DFT results

1. CaCdSi2O6 (C2/c): DD-r²SCANH with spin-orbit coupling excess of the smallest direct bandgap over the fundamental bandgap at the DD-r2SCANH level 0.27 eV
2. RbSrBi₂O₆ (P4/mmm): DFT (r2SCAN) V/N 15 Å^3/atom
3. Li₂VO₃ (C2/m): r²SCAN+U energy gain of the FM state over the most stable alternative spin configuration -13 meV per magnetic atom
4. HgReO4 (P21/c): G0W0 from r²SCAN (with r²SCAN's spin-orbit coupling added) calculated smallest direct gap from G0W0 with spin-orbit coupling 4.54 eV, calculated G₀W₀+SOC gap difference Eg(direct) − Eg(fundamental) 0.00 eV
5. ZnPt(CN)4 (Pccm): r²SCAN, of the electrons alone, at long wavelengths index of refraction 1.660, birefringence 0.183
6. Sc₃Ga₅O₁₂ (P2₁): DFT (r2SCAN) electron density-of-states effective mass 0.40 m_e, m*e along the lightest axis 0.39 m_e, m*e along the heaviest axis 0.44 m_e, energy of the next band above the CBM at the same k-point, relative to the CBM 1.34 eV, density of states effective mass of holes mdh 14.17 m_e, lowest hole effective mass in any crystal direction 5.35 m_e
7. K₅Na (P6₃/mmc): DFT (r2SCAN) formation enthalpy 0.0 eV atom⁻¹
8. NdPO4 (P6222): DFT (r2SCAN) compression modulus 106 GPa; vs observed: NdPO4 (P21/c): bulk modulus = 127 GPa (polycrystal)
9. Hg₃In₂Se₆ (P31m): optB86b-vdW magnetization M 0.0 μB per atom
10. LiBaP (P63/mmc): hybrid DFT (HSE06) calculated band-gap energy 1.7 eV
11. RbPd₄Ge₃ (P4/mmm): DFT (r2SCAN) V/N 21 Å^3/atom
12. CaNiAl₂ (Cmcm), wavelength: 633, thickness: 10: DFT (PBEsol) minimum principal-axis plasma energy ħω_p,min 3.83 eV, ωp,mid/ωp,max (principal values) 0.94, reflectivity at 633 nm 49 %, −Re(ε)/Im(ε) at a wavelength of 633 nm 0.04, CIE 1976 lightness (L*) 76, colour coordinate a* 0.00